Simulation summary

formula  symmetry  system  functional  remark  result  expt.
Ti-Pd compound TiPd4  I4/m, tetragonal  (001) slab, thickness t = 5.8 Å  r²SCAN+SOC  -  calculated band gap Eg 0.00 eV  -
indium gallium sulfide (In3GaS4)  P2/m, monoclinic  Te(S) defect (site 1 of 4), substituted fraction x = 1/16  r2SCAN  -  substitution energy E_sub 0.97 eV  -
V2Mo2S5Te3  Cm, monoclinic  Sb(Te) defect (site 3 of 3), substituted fraction x = 1/6  BEEF-vdW  doubtful: it includes the strain energy of another functional's geometry  substitution energy E_sub 0.41 eV  -
ZrNbW4  F-43m  Sc substituting for Zr, 1 in 4  r2SCAN  -  density of electronic states g(E) within roughly 0.4 eV on either side of the Fermi level 0.455 states/eV per atom  -
Heusler Co2MnSi  -  Ge(Mn) defect, substituted fraction x = 1/8  PBEsol+DMFT  -  largest paramagnetic-state d-shell local moment at long times 3.323 Bohr magnetons; largest instantaneous d-shell magnetic moment 3.516 Bohr magnetons  -
tin tantalum oxide (SnTaO3)  C2, monoclinic  (100) slab, thickness t = 10.3 Å  HSE06  doubtful: it includes the strain energy of another functional's geometry  surface energy γ 0.64 J/m^2  -
platinum silver silicide (Pt5AgSi)  P4/mmm, tetragonal  As(Si) defect, substituted fraction x = 1/4  LDA  -  density of electronic states g(E) within roughly 0.4 eV on either side of the Fermi level 0.732 states/eV per atom  -
Co-Cu-Ga compound Co5CuGa4  P4/mmm, tetragonal  (110) slab, thickness t = 8.0 Å  HSE06  -  net magnetization 0.85 μB/atom  -
scandium indium aluminum nitride (Sc2InAlN4)  P4/mmm, tetragonal  (110) slab, thickness t = 11.1 Å  HSE06  -  mean NN distance 2.100 Å; slab thickness between the outermost nuclei 9.133 Å; minimum atomic pair distance r_min 1.981 Å  -
Mg2YSi2  P4/mmm  neutral Si-on-Mg antisite (site 2 of 2), 30-atom cell, from the pure elements  vdW-DF3-opt2  doubtful: it includes the strain energy of another functional's geometry  E_f 1.03 eV  -
Ca2Br3Cl  Pm, monoclinic  Cu(Ca) defect (next to 5 Br and 1 Cl), substituted fraction x = 1/8  r2SCAN  -  total magnetization of the cell 0.998 Bohr magnetons; largest on-site spin moment 0.527 Bohr magnetons  -
Sc-Mo compound Sc3Mo4  I4/mmm, tetragonal  (100) slab, thickness t = 6.3 Å  PBEsol  -  work function Φ 3.76 eV  -
Cs2SnBr2Cl2I2  Fmmm  -  rSCAN  -  conduction-band effective mass 0.46 m_0  -
sodium magnesium aluminum selenide (NaMg2AlSe4)  I-42m, tetragonal  -  MACE-MPA-0 (machine-learned potential)  -  average volume per atom 27.1 Å^3/atom  -
B2 AlPd  Pm-3m, cubic  Pt(Pd) defect, substituted fraction x = 1/16  HSE12s  -  density of electronic states g(E) within roughly 0.4 eV on either side of the Fermi level 0.279 states/eV per atom  -
La5P4Sb  C2/m, monoclinic  V(La)^{0} defect (next to 6 P), 30 atoms per supercell  HSE12s  -  density of electronic states g(E) within roughly 0.4 eV on either side of the Fermi level 0.436 states/eV per atom  -
LaTaO4  I41/a  -  MACE-MPA-0+D3(BJ) (machine-learned potential)  -  average volume per atom 14.1 Å^3/atom  LaTaO4 (Cmc21): volume 13.70 Å³/atom (diffraction)
Sb2SeTe2  P2/m  -  r²SCAN+D3(BJ)  -  average volume per atom 31.2 Å^3/atom  Sb2SeTe2 (R-3m): volume 30.32 Å³/atom (302 K, diffraction)
strontium sulfide (SrS3)  Aea2, orthorhombic  (100) slab, thickness t = 10.1 Å  LDA  -  IP 4.63 eV  -
Sc4Cu2GaAl  R-3m  -  r2SCAN  -  density of electronic states g(E) within roughly 0.4 eV on either side of the Fermi level 0.630 states/eV per atom  -
ZrCoNiSn  F-43m  (110) surface, 6.6 Å film  PBEsol  -  density of electronic states g(E) within roughly 0.2 eV on either side of the Fermi level 0.793 states/eV per atom  -
CsCl-type PdCa  -  N(i)^{0} defect, 32 atoms per supercell  r2SCAN  -  density of electronic states g(E) within roughly 0.4 eV on either side of the Fermi level 0.335 states/eV per atom  -
M-TaYO4  C2/c, monoclinic  Mo(Y) defect, substituted fraction x = 1/8  r2SCAN  -  total magnetization of the cell 3 Bohr magnetons; largest on-site spin moment 1.925 Bohr magnetons  -
Hf2ZrIn3  -  (010) film, about 13 Å thick ({110} on the underlying tetragonal axes), with Sn for the outermost In  rev-vdW-DF2  doubtful  density of electronic states g(E) within roughly 0.2 eV on either side of the Fermi level 0.651 states/eV per atom  -
scandium platinum germanide (ScPt2Ge)  Cmcm, orthorhombic  -  MS1  -  formation energy per atom -1.09 eV atom⁻¹  -
nickel silicide (Ni5Si)  Pmmn, orthorhombic  -  MACE-MPA-0 (machine-learned potential)  without LO-TO splitting  highest optical phonon frequency at Γ 296 cm-1  -
NaTaN2  I-42d  O substituting for N, 1 in 16  HSE06  doubtful  total magnetization of the cell 0.500 Bohr magnetons; largest on-site spin moment 0.029 Bohr magnetons  -
TiHfGe2O8  Imm2, orthorhombic  -  r2SCAN  -  average volume per atom 10.4 Å^3/atom  -
W-Mo compound W6Mo  Fmmm, orthorhombic  (010) slab, thickness t = 8.9 Å  r2SCAN  doubtful  density of electronic states g(E) within roughly 0.2 eV on either side of the Fermi level 0.741 states/eV per atom  -
C15 Pt2Pu  -  Zn(Pt) defect, substituted fraction x = 1/16  PBEsol+D3(BJ)-ATM  -  density of electronic states g(E) within roughly 0.4 eV on either side of the Fermi level 2.131 states/eV per atom; spin polarization around the Fermi energy 82.92 %; total magnetization of the cell 42.26 Bohr magnetons; largest on-site spin moment 5.028 Bohr magnetons  -
cobalt nickel tungsten phosphide (CoNiW2P4)  P-3m1, trigonal  (11-20) slab, thickness t = 8.2 Å  r2SCAN  -  density of electronic states g(E) within roughly 0.2 eV on either side of the Fermi level 0.532 states/eV per atom  -
palladium bismuth antimonide (Pd3Bi3Sb)  R-3, rhombohedral  Au(Bi) defect, substituted fraction x = 1/12  r2SCAN  -  density of electronic states g(E) within roughly 0.4 eV on either side of the Fermi level 0.440 states/eV per atom  -